First-principles data

compound & symmetry & case & theory & remark & result & observed \\
\hline
MgHgTeSe (11$\bar{2}$0) surface & R3m, rhombohedral & - & r²SCAN+rVV10 & - & γ$_{surf}$ 0.36 J/m^2 & - \\
TlSeS & C2, monoclinic & - & r²SCAN+rVV10 & - & cell volume per atom 26.8 Å³/atom & - \\
Y6RuO12 & R-3 & - & Boltzmann equation in r²SCAN & without scattering by electrons or spins & lattice thermal conductivity anisotropy ratio κ$_{max}$/κ$_{min}$ at 300 K (BTE, r2SCAN) 1.25; lowest principal lattice thermal conductivity at 300 K from the phonon Boltzmann equation with r2SCAN force constants 3.01 W/(m K); average lattice thermal conductivity at 300 K (r2SCAN) 3.25 W/(m K) & - \\
CsCuTe3 & C2/c & - & HSE06 & - & cell volume per atom 38.1 Å³/atom & - \\
Sc2Cu5Ga3 & R-3m & - & r2SCAN & - & E$_f$ -0.35 eV atom⁻¹ & - \\
ordered NiGe$_{0.25}$Si$_{0.75}$ & P2$_1$/m, monoclinic & - & r2SCAN & - & calculated bandgap 0.00 eV & - \\
MgMnCr$_4$O$_8$ & F$\bar{4}$3m, cubic & - & r²SCAN+U, with HSE06's ε∞ & - & largest squared coupling factor of the longitudinal thickness mode 0.0 %; maximum longitudinal piezoelectric voltage coefficient 2.1 mV m/N; (e$_{31}$,f²/ε)_max 0.0 GPa; k²_max (thickness-shear mode) 0.0 % & - \\
ordered ScSe$_{0.75}$S$_{0.25}$ & R$\bar{3}$m, rhombohedral & spin-orbit: if heavy & isotropic Eliashberg theory in r²SCAN & - & isotropic Migdal–Eliashberg critical temperature 3.0 K & - \\
K$_2$PaF$_7$ & C2/c, monoclinic & - & a fit to the RPA's screening (on r²SCAN's bands) & - & range-separation parameter of the model dielectric function 1.43 Å⁻¹ & - \\
NbCuGe & P4/nmm & (001) surface & r2SCAN & - & γ$_{surf}$ 1.76 J/m^2 & - \\
BaTe$_3$ & P$\bar{4}$2$_1$m, tetragonal & - & PBE0 & - & calculated bandgap 2.18 eV & - \\
V$_3$O$_6$(AsO$_4$) & P$\bar{1}$, triclinic & - & r²SCAN+U & - & compression modulus 25 GPa & - \\
ordered Mn$_2$Ga$_{0.5}$Al$_{2.5}$ & C2/m, monoclinic & - & r²SCAN, for the best-conducting or the mean polarisation & above a zero of ε1 at 2.15 eV that is too damped to count & lowest plasmon excitation energy (polarization-averaged or polarized along the best-conducting direction) 16.96 eV & - \\
Mg7In5 & Cmmm & (041) surface & r2SCAN & - & γ$_{surf}$ 0.61 J/m^2 & - \\
Ca5Sb3 & P63/mcm & - & r2SCAN & - & compression modulus 39 GPa & - \\
ordered Mg$_{0.2}$Zn$_{0.8}$Se & I$\bar{4}$, tetragonal & temperature: 300, grain: 20 & HSE06 & - & phonon thermal conductivity in the direction of highest conductivity at 300 K from HSE06 Boltzmann transport calculations 12.90 W/(m K); isotopically pure mean κ$_L$ at 300 K (HSE06, BTE) 13.16 W/(m K); 4ph share of the total scattering rate of heat-carrying phonons at 300 K (HSE06 phonon BTE) 12.6 %; thermal-conductivity-weighted median phonon mean free path at 300 K from HSE06 BTE calculations 189.1 nm; HSE06 lattice thermal conductivity in the a direction at 300 K from the phonon BTE 12.90 W/(m K); lattice thermal conductivity along the b axis at 300 K from the Boltzmann transport equation with HSE06 12.90 W/(m K) & - \\
Ni4InSb & Cmcm & - & the bands' velocities (r²SCAN, with PBEsol's spin-orbit correction) & - & unscreened plasma frequency (r2SCAN, spin-orbit corrected where applicable) 3.17 eV & - \\
rutile GeO2 & P42/mnm & gap: HSE06, wavelength: 589, thickness: 500 & r²SCAN with independent particles and HSE06's gap & - & spread of the absorption onset energy E$_{onset}$ between polarisations 0.93 eV; absorption coefficient at 589 nm 0.00 per μm; theoretical maximum solar cell efficiency for a film 500 nm thick 0.0 %; high-frequency dielectric constant ε$_∞$ in the independent-particle approximation 3.65; ν$_d$ 52.8 & electronic permittivity = 4.1 (in the basal plane) \\
BaSrTi$_2$O$_6$ (100) surface & P4/mmm, tetragonal & - & r2SCAN & - & γ$_{surf}$ 1.18 J/m^2 & - \\
NaAcS$_2$ & I4$_1$/amd, tetragonal & - & Boltzmann equation in r²SCAN & - & mean relative spectral width of the phonon modes at 300 K from Boltzmann transport theory at the r²SCAN level 10.38 % & - \\
SiSe & Cmc2$_1$, orthorhombic & - & rev-vdW-DF2 & - & calculated bandgap 0.70 eV & - \\
Sr$_3$Al$_3$Ge$_2$SbO$_{14}$ & P321, trigonal & - & Boltzmann equation in r²SCAN & - & proportion of κ$_L$ due to wave-like phonon tunnelling at 300 K (Boltzmann equation, r2SCAN) 20.83 %; lattice thermal conductivity anisotropy ratio κ$_{max}$/κ$_{min}$ at 300 K (BTE, r2SCAN) 1.49; lowest principal lattice thermal conductivity at 300 K from the phonon Boltzmann equation with r2SCAN force constants 2.05 W/(m K); r2SCAN average phonon linewidth-to-frequency ratio at 300 K 2.3 %; average lattice thermal conductivity at 300 K from the Boltzmann transport equation with r2SCAN 2.39 W/(m K) & - \\
Y$_3$GePo$_2$ & P$\bar{3}$m1, trigonal & - & r2SCAN & - & theoretical density 7.01 g cm⁻³; energy above the lowest-energy combination of other phases 16 meV/atom; cohesive energy (E$_{coh}$) 4.68 eV atom⁻¹; DOS at the Fermi level 0.36 per eV per atom & - \\
MgGa$_2$GeN$_4$ & Pmn2$_1$, orthorhombic & - & HSE06 & - & calculated bandgap 3.64 eV & - \\
Fe$_{10}$OF$_{19}$ & Amm2, orthorhombic & - & r²SCAN+U & - & compression modulus 113 GPa & - \\
TlTaCl$_6$ & C2/c, monoclinic & - & r²SCAN+rVV10 & - & cell volume per atom 25.8 Å³/atom & - \\
BaSn$_2$P$_2$ & R$\bar{3}$m, rhombohedral & temperature: 300 & Boltzmann equation in PET-MAD, on a structure that the potential relaxed and DFT didn't & - & off-diagonal share of the lattice thermal conductivity at 300 K in an MLIP-based BTE calculation 1.21 %; fractional four-phonon scattering rate Γ$_4$/Γ$_{tot}$ of heat-carrying phonons at 300 K from the Boltzmann transport equation (BTE) using an ML interatomic potential 22.9 %; Λ at κ$_{cum}$/κ$_L$ = 0.5 (MLP-based phonon BTE, 300 K) 34.6 nm; κ$_{lat}$ (a axis, 300 K, MLIP-BTE) 7.43 W/(m K); κ$_{lat}$ along the b axis at 300 K from the phonon Boltzmann equation with a machine-learned potential 7.43 W/(m K); c-axis lattice thermal conductivity at 300 K from the Boltzmann transport equation with a machine-learned potential 3.32 W/(m K) & - \\
CuAl$_5$Se$_8$ & F$\bar{4}$3m, cubic & - & r2SCAN & - & highest principal lattice thermal conductivity (LTC) at 300 K from an r2SCAN phonon BTE calculation 5.62 W/(m K) & - \\
Hf$_3$CBi & Cmcm, orthorhombic & - & r²SCAN+rVV10 & - & magnetization M 0.00 μB/atom & - \\
CuInAl4S8 & R3m & (01-12) surface & r2SCAN & may be polar & γ$_{surf}$ 0.43 J/m^2 & - \\
Cs2TiGe3O9 & P63/m & - & G₀W₀@r²SCAN & - & minimum vertical gap from one-shot GW before the excitonic correction 5.85 eV & - \\
ThNiSi2 & Cmcm & - & the bands' velocities (r²SCAN, with PBEsol's spin-orbit correction) & - & unscreened plasma frequency (r2SCAN, spin-orbit corrected where applicable) 3.59 eV & - \\